DFT results

- Li3AgCl3Br [I4mm]: PBE+D3 average volume per atom 19.3 Å^3/atom
- TiTa2NbO8 [No. 71]: DFT-r2SCAN average volume per atom 11.5 Å^3/atom
- Pd2Si [P-62m], at 5 GPa: PET-MAD-S 1.6 (machine-learned potential) average volume per atom 13.7 Å^3/atom; vs measured: Pd2Si (P-62m) at ambient pressure: volume 13.94 Å³/atom (diffraction)
- lead zirconate [No. 99], under biaxial strain of -2.25% in the (001) plane: DFT (LDA) average volume per atom 13.9 Å^3/atom; vs measured: unstrained PbZrO3 (Pbam): volume 14.25 Å³/atom (300 K, diffraction)
- WMoS3Se [P3m1], -1.2% biaxial strain in the (0001) plane: r2SCAN+D3(BJ) average volume per atom 18.2 Å^3/atom
- LiAu2Sb2 [I4/mmm]: DFT-r2SCAN average volume per atom 25.0 Å^3/atom
- TiTaO4 [No. 36]: DFT-PBE average volume per atom 12.7 Å^3/atom
- NiHI [No. 194], [0001] axis strained uniaxially by +1.5%: PET-OMAD-S (machine-learned potential) average volume per atom 17.1 Å^3/atom